{"formula": "ordered ZrS1.5Se0.5", "sg": "No. 164", "case": "neutral Zr vacancy defect (site 2 of 3), 36 atoms/cell", "xc": "PBE0@PBE", "theoretical largest E_g near the Fermi energy [eV]": 1.899, "theoretical energy of the lowest unoccupied state relative to the highest occupied state [eV]": 1.899}
{"formula": "MgZn2S3", "sg": "No. 156", "case": "+1% biaxial strain in the (0001) plane ({111} of the parent cubic lattice)", "xc": "HSEsol", "theoretical largest E_g near the Fermi energy [eV]": 3.571, "theoretical energy of the lowest unoccupied state relative to the highest occupied state [eV]": 3.571}
{"formula": "ordered Ga0.25Al0.75N", "sg": "No. 6", "case": "neutral Al on the Ga site, 32 atoms/cell", "xc": "HSE06@PBE", "theoretical largest E_g near the Fermi energy [eV]": 4.812, "theoretical energy of the lowest unoccupied state relative to the highest occupied state [eV]": 4.812, "expt.": "Ga0.25Al0.75N (alloy, wurtzite, P63mc): band gap = 5.25 eV (film, 300 K, deep-UV photoluminescence)"}
{"formula": "InAlBN3", "sg": "Cm", "xc": "revPBE", "theoretical largest E_g near the Fermi energy [eV]": 0.959, "theoretical energy of the lowest unoccupied state relative to the highest occupied state [eV]": 0.959}
{"formula": "Ag3Cl2Br", "sg": "No. 71", "case": "Cu substituting for Ag (site 1 of 2), 1 out of 15", "xc": "DFT-PBEsol", "theoretical largest E_g near the Fermi energy [eV]": 0.772, "theoretical energy of the lowest unoccupied state relative to the highest occupied state [eV]": 0.772}
{"formula": "ordered Ge0.5Si0.5O2", "sg": "No. 14", "case": "Ag substituting for Si, 1 out of 6", "xc": "HSE06@PBE", "theoretical largest E_g near the Fermi energy [eV]": 2.384, "theoretical energy of the lowest unoccupied state relative to the highest occupied state [eV]": 1.551, "cell spin magnetic moment [μB]": 1, "maximum spin magnetic moment on a single atom [μB]": 0.382}
{"formula": "molybdenum(IV) selenide", "case": "Fe substituting for Mo in a sheet, doped with 25% iron", "xc": "DFT-HSE06", "remark": "doubtful: the k-points may have missed a band edge, or a crossing of bands", "theoretical largest E_g near the Fermi energy [eV]": 0.336, "theoretical energy of the lowest unoccupied state relative to the highest occupied state [eV]": 0.336}
{"formula": "GeSi4", "sg": "Cm", "case": "Ga substituting for Ge (site 1 of 2), 16.7% Ga", "xc": "optB86b-vdW", "theoretical largest E_g near the Fermi energy [eV]": 0.546, "theoretical energy of the lowest unoccupied state relative to the highest occupied state [eV]": 0.000, "expt.": "Si0.8Ge0.2 (alloy, amorphous): optical gap = 1.62 eV (film, hydrogenated (a-Si1-xGex:H), glow discharge)"}